{"compound": "Sn₃Ge₂Si", "space_group": "#156", "method": "GGA-PBE", "a-axis lattice constant [Å]": 4.346, "c-axis length [Å]": 10.78, "density [g/cm^3]": 4.986, "average distance from each atom to its closest neighbor [Å]": 2.600}
{"compound": "B₂NP", "space_group": "#156", "system": "+0.5% uniaxial strain along [1-100]", "method": "GGA-PBEsol", "a-axis lattice constant [Å]": 2.886, "c-axis length [Å]": 4.851, "density [g/cm^3]": 3.170, "average distance from each atom to its closest neighbor [Å]": 1.689, "shortest P–neighbor distance in the first coordination shell [Å]": 1.846, "longest P bond length in the first coordination shell [Å]": 1.973}
{"compound": "tungsten dinitride", "space_group": "#194", "measured": "WN2 (hexagonal): density = 7700 kg/m³", "method": "GGA-PBE", "a-axis lattice constant [Å]": 2.935, "c-axis length [Å]": 7.795, "density [g/cm^3]": 12.10, "average distance from each atom to its closest neighbor [Å]": 1.639, "shortest W–neighbor distance in the first coordination shell [Å]": 2.103, "longest W bond length in the first coordination shell [Å]": 2.103}
{"compound": "BST50", "space_group": "#123", "method": "GGA-PBE", "a-axis lattice constant [Å]": 3.988, "c-axis length [Å]": 7.972, "density [g/cm^3]": 5.456, "average distance from each atom to its closest neighbor [Å]": 2.146, "shortest Ti–neighbor distance in the first coordination shell [Å]": 1.951, "longest Ti bond length in the first coordination shell [Å]": 2.035}
{"compound": "rock-salt SnTe", "space_group": "Fm-3m", "measured": "a = 6.32 Å (room-temperature powder XRD), density = 6.445 g/cm³ (single crystal, 300 K)", "method": "r²SCAN", "a-axis lattice constant [Å]": 6.376, "density [g/cm^3]": 6.313, "average distance from each atom to its closest neighbor [Å]": 3.188, "shortest Sn–neighbor distance in the first coordination shell [Å]": 3.188, "longest Sn bond length in the first coordination shell [Å]": 3.188}
{"compound": "VTa2NbN4", "space_group": "P3m1", "system": "at 6 GPa", "method": "r²SCAN", "a-axis lattice constant [Å]": 3.087, "c-axis length [Å]": 11.73, "density [g/cm^3]": 9.636, "average distance from each atom to its closest neighbor [Å]": 1.923, "shortest Nb–neighbor distance in the first coordination shell [Å]": 1.970, "longest Nb bond length in the first coordination shell [Å]": 2.104}
{"compound": "MoReTe₄", "space_group": "#187", "method": "rVV10", "a-axis lattice constant [Å]": 3.662, "c-axis length [Å]": 13.86, "density [g/cm^3]": 8.175, "average distance from each atom to its closest neighbor [Å]": 2.753, "shortest Te–neighbor distance in the first coordination shell [Å]": 2.728, "longest Te bond length in the first coordination shell [Å]": 2.777}
{"compound": "Mg2Mo2FeO8", "space_group": "Cmce", "method": "PBE+U", "a-axis lattice constant [Å]": 6.150, "b-axis lattice constant [Å]": 11.76, "c-axis length [Å]": 8.878}